Compound, Symmetry, Case, Method, Remark, Result, measured
C40 WSi2, -, "under biaxial strain of +2.25% in the (10-10) plane, other dimensions fixed", PBEsol, -, strain energy Es 23.41 meV/atom; mean in-plane stress σ∥ (positive = tensile) 11.90 GPa, -
Ga4PAs3, I-42m, "biaxial ε∥ = -4.5%, (001) plane", PBE, -, calculated energy band gap 0.68 eV, "Ga4PAs3 (alloy, F-43m): band gap = 1.72 eV (film, photoluminescence)"
Na2Se, P63/mmc, -, SevenNet-0 (machine-learned potential), -, cell volume per atom 23.4 Å³/atom, Na2Se (Fm-3m): volume = 26.31 Å³/atom (diffraction)
Al4PAs3, Pmm2, -, LDA, -, electron effective mass 0.36 m_0, -
Ru3Ir, Pmm2, -, LDA, doubtful: it includes the strain energy of another functional's geometry, heat of formation 0.00 eV per atom, -
RuCuAl, F-43m, -, RPBE, -, min. optical phonon freq. at Γ (imag. as negative) 202.1 1/cm, -
VCr2AlO6, R3, -, PBE, not the ground state, cell volume per atom 9.7 Å³/atom, -
GeGa2S4, R-3m, 2 GPa, rev-vdW-DF2, -, calculated energy band gap 0.00 eV, -
BaCuTeF, P4/nmm, -, PBEsol, -, heat of formation -1.95 eV per atom, -
Cd4SSeTe2, P-42m, -, PET-OMat-S+D3(BJ) (machine-learned potential), -, min. optical phonon freq. at Γ (imag. as negative) 30.84 1/cm, -
TiIrSi2, P21/m, "biaxial ε∥ = +1%, (001) plane", PET-MAD-S 1.6 (machine-learned potential), -, cell volume per atom 14.2 Å³/atom, -
corundum-type In2O3, R-3c, -1.5% uniaxial strain along [0001], PBEsol, -, strain energy Es 1.427 meV/atom; uniaxial tensile stress (negative in compression) -2.234 GPa, -